First-principles data

In experiments on SrSi2 (P4132), the volume is 23.26 Å³/atom (diffraction). When strontium disilicide in P4132 is calculated with PET-OMAD-S (machine-learned potential), the volume is 22.8 Å³/atom.
When ordered Ga1.5Al0.5O3 in R3 is calculated with DFT-PBEsol, the volume is 9.4 Å³/atom.
We ran DFT-PBEsol on HfMn3Fe3Si5Ge in P1 (remark: not the ground state) and found that its volume is 12.3 Å³/atom.
When ordered Ga0.5Al0.5P in R3m is calculated with PET-OMAD-S (machine-learned potential), the volume is 20.3 Å³/atom.
We ran PET-OMat-S+D3(BJ) (machine-learned potential) on SnPtS2Se2 in Pm and found that its volume is 21.1 Å³/atom.
When WMoS2Se2 in Pm is calculated with r2SCAN+D3(BJ), the volume is 19.3 Å³/atom.
When Ga3Al2As4P in Cm is calculated with DFT-PBE, the volume is 23.3 Å³/atom.
When ordered Ge0.7Sn0.1Si0.2 in Imm2 is calculated with GFN1-xTB (tight binding), the volume is 24.5 Å³/atom.